First-principles data

1. Al5N2PAs2 (space group R3m): GGA-PBEsol elastic constant C44 35.90 GPa, Poisson's ratio (Hill average) 0.323, Vickers hardness (empirical estimate) 5.660 GPa, longitudinal speed of sound in a polycrystal 6.519 km/s, transverse speed of sound in a polycrystal 3.333 km/s, elastic Debye temperature 433.1 K
2. LaAg2Al2 (space group I4/mmm), at 3 GPa: r²SCAN computed band gap 0.00 eV
3. Sc2NiIn (space group P4/mmm): HSE elastic constant C13 64.38 GPa, elastic constant C33 121.0 GPa, elastic constant C44 50.23 GPa, Poisson's ratio (Hill average) 0.285, longitudinal speed of sound in a polycrystal 5.029 km/s, transverse speed of sound in a polycrystal 2.758 km/s
4. silver aluminum sulfide (space group R-3m), -1% biaxial strain in the (0001) plane: GGA-PBEsol volume 18.9 Å³ per atom [experimental value: unstrained AgAlS2 (P3m1): volume = 18.14 Å³/atom (diffraction)]
5. molybdenum mononitride (space group P6_3/mmc), +0.5% uniaxial strain along [0001]: rev-vdW-DF2 volume 10.0 Å³ per atom [experimental value: unstrained MoN (P63mc): volume = 10.01 Å³/atom (diffraction)]
6. Ba4Zn3HgAs4 (space group P1), on the lattice of Ca4Zn3HgAs4: r²SCAN computed band gap 0.51 eV
7. YInSc2Al2N6 (space group Cm): LDA computed band gap 0.98 eV
8. PNSe (space group P32): LDA volume 18.0 Å³ per atom